Computed values

With r²SCAN, we obtain for La12SnSi5 (space group Immm) a volume per atom of 30.7 Å3/atom.
Calculations on CaZnAl2 (space group Cmcm) with r²SCAN yield a volume per atom of 20.3 Å3/atom.
With r²SCAN, we obtain for Ru2ZnSi (space group Fm-3m) a volume per atom of 12.7 Å3/atom.
Calculations on Pd6AuIn (space group P-6m2) with r²SCAN yield a volume per atom of 15.8 Å3/atom.
In the lab, C3H8Cl5N2NaO2Os (P-1) shows a volume of 13.57 Å³/atom (100 K, diffraction). Calculations on C3H8Cl5N2NaO2Os (space group P-1) with r2SCAN+rVV10 yield a volume per atom of 13.2 Å3/atom.
Calculations on Pd2Pt3 (space group I4/mmm) with r²SCAN yield a volume per atom of 15.1 Å3/atom.
Calculations on YbTcSi2O7 (space group C2) with r²SCAN yield a volume per atom of 11.8 Å3/atom.
With r²SCAN, we obtain for LaScNi4 (space group F-43m) a volume per atom of 14.9 Å3/atom.
Calculations on Ac2CuO4 (space group I4/mmm) with r2SCAN+U yield a volume per atom of 14.6 Å3/atom.
Measurements on Ag3VO4 (C2/c) find a volume of 14.58 Å³/atom (100 K, diffraction). Calculations on Ag3VO4 (space group P-43n) with r²SCAN yield a volume per atom of 14.2 Å3/atom.
Calculations on Cs2Sr(CO3)2 (space group R-3m) with r²SCAN yield a volume per atom of 17.4 Å3/atom.
Calculations on HfSbS4 (space group C2/m) with r2SCAN+rVV10 yield a volume per atom of 23.2 Å3/atom.
With r²SCAN, we obtain for CrIr5 (space group Cmmm) a volume per atom of 13.9 Å3/atom.
With r²SCAN, we obtain for Au3InGa7 (space group R-3c) a volume per atom of 18.8 Å3/atom.
Calculations on Sc6GaAs2S3 (space group C2/m) with r²SCAN yield a volume per atom of 19.2 Å3/atom.
With r²SCAN, we obtain for AgAu2Sn6 (space group C2/m) a volume per atom of 25.2 Å3/atom.
Calculations on Ir2ZnAl (space group P4/mmm) with r²SCAN yield a volume per atom of 13.4 Å3/atom.
With r²SCAN, we obtain for V5Rh6Si (space group Immm) a volume per atom of 13.4 Å3/atom.
Calculations on La2NiPd3As4 (space group P-4m2) with r²SCAN yield a volume per atom of 19.2 Å3/atom.
Calculations on TiNb4B6 (space group Cmmm) with r²SCAN yield a volume per atom of 10.6 Å3/atom.
Calculations on AgZn3Al2 (space group Pmc21) with r²SCAN yield a volume per atom of 15.4 Å3/atom.
Calculations on Cs2PbCl3F (space group Immm) with r2SCAN+rVV10 yield a volume per atom of 33.9 Å3/atom.
Calculations on ordered Zr2Se2.5S0.5 (space group C2/m) with r²SCAN yield a volume per atom of 22.9 Å3/atom.
With r²SCAN, we obtain for SrRhZn (space group Pnma) a volume per atom of 21.1 Å3/atom.